{"formula": "monoclinic SrZnSn2", "sg": "P21/m", "case": "(010) facet, 13.5 Å thin film", "xc": "HSE06", "theoretical E_g [eV]": 0.00}
{"formula": "Ba2IrO4", "sg": "I4/mmm", "case": "(100) surface, 8.0 Å film", "xc": "HSE06", "theoretical E_g [eV]": 0.00, "experiment": "Ba2IrO4 (I4/mmm): band gap = 0.11 eV (film, 295 K, optical absorption edge)"}
{"formula": "orthorhombic MgHf3N", "sg": "Cmcm", "case": "(110) facet, 12.5 Å thin film", "xc": "HSE06", "theoretical E_g [eV]": 0.00}
{"formula": "Zn4TeSSe2", "sg": "Pm", "xc": "WC", "theoretical E_g [eV]": 0.67}
{"formula": "tetragonal Ca2BiAs", "sg": "P4/mmm", "xc": "GGA-PBEsol", "theoretical E_g [eV]": 0.00}
{"formula": "CsVCl6", "sg": "C2/m", "case": "(010) surface, 13.8 Å film", "xc": "r²SCAN", "theoretical E_g [eV]": 1.03}
{"formula": "monoclinic Ca2Cd2P3", "sg": "C2/m", "xc": "HSE06", "theoretical E_g [eV]": 1.28}
{"formula": "orthorhombic Zr2CoNiGe2", "sg": "Pmc21", "xc": "r2SCAN-L", "theoretical E_g [eV]": 0.00}
{"formula": "CdHgZn3Se5", "sg": "Cm", "xc": "r2SCAN50", "theoretical E_g [eV]": 3.55}
{"formula": "monoclinic ZrSn3S7Se", "sg": "Pm", "case": "2D sheet, thickness 1 layer", "xc": "HISS", "theoretical E_g [eV]": 1.52}
{"formula": "orthorhombic Mo2C (dimolybdenum carbide)", "sg": "Pnnm", "case": "(010) facet, 5.2 Å thin film", "xc": "r²SCAN", "theoretical E_g [eV]": 0.00, "experiment": "bulk Mo2C (hexagonal, L'3 type, P63/mmc): band gap = 0 eV (a metal, no gap)"}
{"formula": "orthorhombic InGaAsSb", "sg": "P2221", "xc": "GGA-PBEsol", "theoretical E_g [eV]": 0.00}
{"formula": "BeSiSb2", "sg": "I-42d", "case": "(110) surface, 12.3 Å film", "xc": "LAK", "theoretical E_g [eV]": 0.32}
{"formula": "MnFe2PdNi2", "case": "(110)-oriented film, roughly 7 angstroms thick", "xc": "HSE06", "theoretical E_g [eV]": 0.00}
{"formula": "monoclinic CaMg5AlGa", "sg": "C2/c", "xc": "HSE03", "theoretical E_g [eV]": 0.00}
{"formula": "tetragonal Nb3Ru4Al", "sg": "P4/mmm", "case": "(110) facet, 4.3 Å thin film", "xc": "HSE06", "theoretical E_g [eV]": 0.00}